Simulation summary

CdMnTe$_{2}$ in Pm; LDA (VWN); largest spin moment on one atom: 4.112 μB
CrSn2 in P6422; WC (remark: not the ground state); theoretical band gap: 0.00 eV
Pb$_{2}$Si$_{3}$C$_{4}$Ge in P3m1, +1.5% biaxial strain parallel to (0001); r²SCAN+rVV10; density of states within about 0.2 eV of the Fermi level: 0.155 states/eV per atom
Mg$_{3}$P in Pm$\bar{3}$m; GGA-PBEsol (remark: without LO-TO splitting); highest zone-center phonon: 301 cm⁻¹
NiClI, 2D form; GGA-PBEsol; lattice constant a: 3.661 Å; mean distance to the nearest neighbour: 2.496 Å; height between the outermost atoms: 2.765 Å
Sr$_{2}$HfTiO$_{6}$ in Pmm2, (001)-plane biaxial strain: +3%, cell clamped out of plane; r²SCAN; energy relative to the unstrained cell: 28.53 meV/atom; mean in-plane stress, positive in tension: 11.15 GPa
NaLi2Sc3N3Cl3 in Cm, +2.4% biaxial strain in the (010) plane, other dimensions held; HSE; theoretical smallest direct gap: 4.796 eV
Zr$_{7}$Nb$_{2}$ in P$\bar{6}$m2; PET-MAD-S 1.6 (machine-learned potential); formation energy: 0.07 eV per atom
Ni$_{2}$RuCuAl$_{2}$ in P$\bar{4}$m2, at p = 20 GPa; GGA-PBE; density of states within about 0.2 eV of the Fermi level: 0.798 states/eV per atom
MnP-type nickel monosilicide in Pnma, (001)-plane biaxial strain: +3%, cell clamped out of plane; r²SCAN; density of states within about 0.2 eV of the Fermi level: 0.249 states/eV per atom; energy relative to the unstrained cell: 27.54 meV/atom; mean in-plane stress, positive in tension: 11.37 GPa
Al$_{8}$As$_{7}$Sb in Pm; r²SCAN (remark: doubtful); electron effective mass: 0.30 electron masses
Hf$_{2}$ZrTiO$_{8}$ in P2/m, uniaxial ε_[001] = +1.5%, ε$_{⊥}$ = 0; SevenNet-0+D3(BJ) (machine-learned potential); energy relative to the unstrained cell: 2.117 meV/atom; uniaxial stress, positive in tension: 3.701 GPa
SiGe in P3m1, +2.4% biaxial strain parallel to (0001); GGA-PBEsol; lowest optical phonon at the zone centre (negative if imaginary): 63.52 cm⁻¹
GeSi$_{9}$ in R3m, -0.75% biaxial strain parallel to (0001); AM05; theoretical smallest direct gap: 1.403 eV
Ba$_{2}$ZrSnO$_{6}$ in P4/mmm, (001)-plane biaxial strain: +1%, cell clamped out of plane; GGA-PBEsol (remark: without LO-TO splitting); highest zone-center phonon: 700 cm⁻¹
Y$_{3}$Sc$_{2}$N$_{5}$ in R$\bar{3}$m; PET-OMAD-S+D3(BJ) (machine-learned potential) (remark: without LO-TO splitting); highest zone-center phonon: 614 cm⁻¹
W2C in Pbcn; PET-OMAD-S (machine-learned potential); volume: 12.3 Å³ per atom
RuCuAl in F$\bar{4}$3m; r²SCAN; volume: 14.9 Å³ per atom
GeBi$_{2}$Se$_{2}$Te$_{2}$, 2D form, uniaxial strain of -2% in the sheet plane, transverse to the shortest primitive vector; PW91 (remark: doubtful); work function: 4.46 eV
ScTiBiAlO6 in R3, -1.6% biaxial strain in the (0001) plane; GGA-PBEsol; magnetic moment: 0.07 μB per atom
ScBi2FeO6 in R3; GGA-PBE; volume: 13.6 Å³ per atom
ZrPtS4 in P2/m; PBE+D3(BJ); hole mass (harmonic mean over directions): 0.534 m_e
anti-Ruddlesden-Popper Ca4Sb2O in I4/mmm, -3% biaxial strain in the (001) plane; r²SCAN; volume: 24.6 Å³ per atom; vs observed: unstrained Ca4Sb2O (I4/mmm): volume 25.53 Å³/atom (diffraction)
InGaTe2 in P3m1; PET-OMAD-S+D3(BJ) (machine-learned potential); volume: 30.3 Å³ per atom